{"formula": "monoclinic GeSiN2O(001) slab", "sg": "P21, monoclinic", "case": "d_slab = 19.2 Å", "xc": "HSE06@PBE", "computed minimum vertical band gap [eV]": 4.524}
{"formula": "zinc-blende SnC(110) slab", "case": "9.0 Å thick hydrogen-passivated film", "xc": "HSE06@PBE", "computed minimum vertical band gap [eV]": 2.503}
{"formula": "rhombohedral InS", "sg": "R3m, rhombohedral", "case": "ultrathin sheet, 1L", "measured": "bulk InS (β, orthorhombic): smallest direct gap = 2.58 eV", "xc": "HSE06@PBE", "computed minimum vertical band gap [eV]": 2.755}
{"formula": "diamond cubic Si(001) slab", "case": "21.8 Å thick hydrogen-passivated film", "measured": "bulk Si (diamond, Fd-3m): smallest direct gap = 3.4 eV (approximate)", "xc": "HSE06@PBE", "computed minimum vertical band gap [eV]": 1.397}
{"formula": "AlN", "case": "(10-10) thin film, approximately 14 Å thick, with Sc on the outermost Al sites", "xc": "GGA-PBE", "computed minimum vertical band gap [eV]": 1.728}
{"formula": "trigonal K2PtC2(11-20) slab", "sg": "P-3m1, trigonal", "case": "d_slab = 10.4 Å", "xc": "r²SCAN", "computed minimum vertical band gap [eV]": 0.770}
{"formula": "monoclinic BiSbTe3", "sg": "C2/m, monoclinic", "case": "ultrathin sheet, N = 2 layers", "xc": "PBE0@PBE", "computed minimum vertical band gap [eV]": 1.204}
{"formula": "monoclinic ordered AlAs0.75Sb0.25(010) slab", "sg": "Cm, monoclinic", "case": "d_slab = 8.3 Å", "xc": "HSE06@PBE", "computed minimum vertical band gap [eV]": 1.977}
{"formula": "rutile TiO2", "sg": "P42/mnm", "case": "(110) surface, 9.7 Å film", "measured": "bulk TiO2 (rutile, P42/mnm): smallest direct gap = 3.2 eV", "xc": "r2SCANh", "computed minimum vertical band gap [eV]": 2.580}
{"formula": "B3 AlP(110) slab", "case": "d_slab = 3.9 Å", "measured": "bulk AlP (zincblende, F-43m): smallest direct gap = 3.63 eV (4 K, optical)", "xc": "r²SCAN", "computed minimum vertical band gap [eV]": 2.898}
{"formula": "orthorhombic InAl2As3(010) slab", "sg": "Imm2, orthorhombic", "case": "d_slab = 12.4 Å", "xc": "HSEsol", "computed minimum vertical band gap [eV]": 1.887}
{"formula": "rhombohedral InF3", "sg": "R-3c, rhombohedral", "measured": "band gap = 8.2 eV", "xc": "r2SCAN+D4", "computed minimum vertical band gap [eV]": 5.159}
{"formula": "orthorhombic ordered Hf0.5Ti0.5O2", "sg": "P21212, orthorhombic", "xc": "HSE", "computed minimum vertical band gap [eV]": 4.275}
{"formula": "orthorhombic ZrNBr", "sg": "Pmmn, orthorhombic", "xc": "GLLB-SC", "computed minimum vertical band gap [eV]": 3.489}
{"formula": "β-Sn3N4(0001) slab", "case": "d_slab = 8.6 Å", "measured": "bulk Sn3N4 (Fd-3m): band gap = 1.6 eV (powder, soft X-ray absorption and emission spectroscopy)", "xc": "HSE", "computed minimum vertical band gap [eV]": 0.990}
{"formula": "trigonal MoSeS", "sg": "P-3m1, trigonal", "case": "ultrathin sheet, N = 4 layers", "xc": "HSE06@PBE", "computed minimum vertical band gap [eV]": 2.216}
{"formula": "rutile GeO2(101) slab", "case": "d_slab = 12.1 Å", "measured": "bulk GeO2 (rutile, P42/mnm): band gap = 4.68 eV", "xc": "GGA-PBEsol", "computed minimum vertical band gap [eV]": 1.695}
{"formula": "clinopyroxene MgGeO3", "sg": "C2/c, monoclinic", "measured": "MgGeO3 (Pbca): optical gap = 5.68 eV (polycrystal, 295 K, diffuse reflectance)", "xc": "PBE0@PBE", "computed minimum vertical band gap [eV]": 5.425}
{"formula": "InGaSe2", "sg": "Pm", "case": "sheet, 2 layers", "xc": "rVV10", "computed minimum vertical band gap [eV]": 1.129}
{"formula": "hexagonal MoSeTe", "sg": "P63mc, hexagonal", "case": "ultrathin sheet, N = 2 layers", "xc": "r2SCAN+rVV10", "computed minimum vertical band gap [eV]": 0.785}
{"formula": "MgZnO2", "sg": "C2/m", "case": "(010) surface, 6.1 Å film", "measured": "MgZnO2 (alloy, P63mc): band gap = 4.5 eV (film)", "xc": "HSE06@PBE", "computed minimum vertical band gap [eV]": 2.671}
{"formula": "rhombohedral CdHgSTe(11-20) slab", "sg": "R3m, rhombohedral", "case": "d_slab = 8.7 Å", "xc": "GGA-PBE", "computed minimum vertical band gap [eV]": 0.936}
{"formula": "monoclinic ordered SnSe0.5Te0.5", "sg": "P21/m, monoclinic", "case": "ultrathin sheet, N = 2 layers", "xc": "LDA", "computed minimum vertical band gap [eV]": 0.864}
{"formula": "4H-SnS2", "case": "ultrathin sheet, 1L", "measured": "bulk SnS2 (CdI2 type, P-3m1): smallest direct gap = 2.88 eV (single crystal, forbidden direct transitions, optical absorption)", "xc": "GLLB-SC", "computed minimum vertical band gap [eV]": 3.057}
{"formula": "trigonal PtS2", "sg": "P-3m1, trigonal", "case": "ultrathin sheet, N = 3 layers", "xc": "PBE+D3(BJ)", "computed minimum vertical band gap [eV]": 1.111}
{"formula": "trigonal ordered Cd0.5Hg0.5Te", "sg": "P3m1, trigonal", "xc": "B3LYP+D4", "computed minimum vertical band gap [eV]": 0.880}
{"formula": "monoclinic NaGeI3", "sg": "P21/m, monoclinic", "case": "ultrathin sheet, 1L", "xc": "optB86b-vdW", "computed minimum vertical band gap [eV]": 2.862}
{"formula": "ordered Cd0.5Hg0.5S", "case": "(11-20) thin film, ≈8-Å-thick layer, film plane {110} in the underlying cubic frame, outermost S exchanged for Te", "xc": "HSE06@PBE", "computed minimum vertical band gap [eV]": 1.379}
{"formula": "In3PAsSb", "sg": "Imm2", "case": "(010) surface, 4.4 Å film", "xc": "PBEsol+D3(BJ)", "computed minimum vertical band gap [eV]": 1.037}
{"formula": "InSb", "case": "(110) thin film, approximately 12 Å thick, with Bi on the outermost Sb sites", "xc": "r²SCAN", "computed minimum vertical band gap [eV]": 0.787}
{"formula": "wurtzite CdTe", "sg": "P63mc", "case": "(11-20) surface, 9.3 Å film", "measured": "CdTe (P63mc): band gap = 1.47 eV (film, UV-Vis absorption)", "xc": "HSE06@PBE", "computed minimum vertical band gap [eV]": 2.205}
{"formula": "ScIn2AlN4", "case": "(010) film, about 8 Å thick (on the ordered crystal's own axes)", "xc": "PBE+rVV10L", "computed minimum vertical band gap [eV]": 1.174}